Simulation summary

Compound; Space group; Method; Volume [Å³ per atom]; experimental value
InMgLi2; Fm-3m; HSE12s; 18.8; -
CoPt; R-3m; GGA-PBEsol; 13.1; CoPt (P4/mmm): volume = 13.34 Å³/atom (diffraction)
Ni2CuAl; Pmmm; MACE-MPA-0 (machine-learned potential); 11.7; -
Si5C2Ge3; Cm; LDA; 15.5; -
TiNb3CN2; Immm; HSE03; 11.7; -
D019 WIr3; P63/mmc; GGA-PBEsol; 14.3; volume = 14.35 Å³/atom (diffraction)
Zn3AuSr; Fmm2; HSE06; 21.4; -
VYB4; P6/mmm; r²SCAN; 9.7; -
NiWB; Cmcm; GGA-PBEsol; 10.3; -
AgCuV10; C2/m; HSE06; 13.3; -
AgLi2SbS4; I-42m; MACE-MPA-0 (machine-learned potential); 22.9; -
InOCl; Pmmn; SevenNet-0+D3(BJ) (machine-learned potential); 19.9; -
SrPtGe3; I4mm; GGA-PBEsol; 20.2; -
Sc2AsN; P4/mmm; HSE06; 16.1; -
Hg3MgS4; P3m1; r2SCAN+D3(BJ); 24.8; -
FeB-type titanium monosilicide; -; r2SCAN-L; 14.7; -